PBE run on GeLi2O6Te (space group R3), under biaxial strain of +1% in the (0001) plane finished: mean atomic volume = 10 Å^3/atom
PBEsol run on O4TiV (space group I4_1md), under biaxial strain of +0.75% in the (001) plane finished: mean atomic volume = 10 Å^3/atom
GFN1-xTB (tight binding) run on Mo3S5Se3Ta (space group Pm), uniaxial [001] strain of -0.75% finished: mean atomic volume = 18 Å^3/atom
MACE-MPA-0 (machine-learned potential) run on CaPtCdSn (space group Amm2) finished: mean atomic volume = 23 Å^3/atom
r2SCAN run on AlB2-type scandium diboride finished: mean atomic volume = 10 Å^3/atom [experiment: volume 10.08 Å³/atom (diffraction)]
PBE+D3(BJ) run on MoSe4Ta (space group Cm), under biaxial strain of -2% in the (100) plane finished: mean atomic volume = 20 Å^3/atom
PBE run on zinc-blende magnesium telluride finished: mean atomic volume = 34 Å^3/atom [experiment: MgTe (P63mc): volume 33.00 Å³/atom (diffraction)]
PET-MAD-S 1.6 (machine-learned potential) run on tetragonal PbTiO3 (space group P4mm) (remark: doubtful: it relaxed to a cell whose proportions differ from the given one's by over 8%) finished: mean atomic volume = 13 Å^3/atom [experiment: volume 12.68 Å³/atom (298 K, diffraction)]
PBE run on Au5Ba (space group P6/mmm) finished: mean atomic volume = 23 Å^3/atom [experiment: volume 21.23 Å³/atom (diffraction)]
GFN1-xTB (tight binding) run on θ-Ni2Si (space group P63/mmc), at 10 GPa finished: mean atomic volume = 11 Å^3/atom [experiment: Ni2Si (P63/mmc) at ambient pressure: volume 10.51 Å³/atom (diffraction)]
PBEsol run on AlAsBi3Ga2In (space group Cm), uniaxial [010] strain of +1% finished: mean atomic volume = 31 Å^3/atom
MACE-MPA-0 (machine-learned potential) run on AlGaInO6Sc (space group R3), uniaxial [0001] strain of +1.5% finished: mean atomic volume = 11 Å^3/atom
PBE run on AuCl6Rb2Y (space group Fm-3m) finished: mean atomic volume = 31 Å^3/atom
LDA run on C2SiTa (space group Pm), under biaxial strain of +2% in the (001) plane finished: mean atomic volume = 12 Å^3/atom
r2SCAN run on Au3La (space group P4/mmm) finished: mean atomic volume = 23 Å^3/atom
LAK run on Al5BAs6 (space group P3m1) finished: mean atomic volume = 22 Å^3/atom
PBE run on AsFHg2 (space group P-6m2) finished: mean atomic volume = 25 Å^3/atom
r2SCAN run on MgZnO2 (space group R-3m), -2.25% uniaxial strain along [0001] finished: mean atomic volume = 9 Å^3/atom
PBE run on GeSi5 (space group I-4m2), -0.75% biaxial strain in the (001) plane finished: mean atomic volume = 21 Å^3/atom
SevenNet-l3i5 (machine-learned potential) run on Cu4BiAs3S4 (space group Pm) finished: mean atomic volume = 21 Å^3/atom
LDA run on SSe3Sn2 (space group P3m1) finished: mean atomic volume = 24 Å^3/atom
optB86b-vdW run on rhombohedral antimony finished: mean atomic volume = 31 Å^3/atom [experiment: volume 29.99 Å³/atom (78 K, diffraction)]
rev-vdW-DF2 run on Cu2GeO4Sn (space group Cm) finished: mean atomic volume = 15 Å^3/atom
r2SCAN run on Ag3CuSn2 (space group Immm) finished: mean atomic volume = 20 Å^3/atom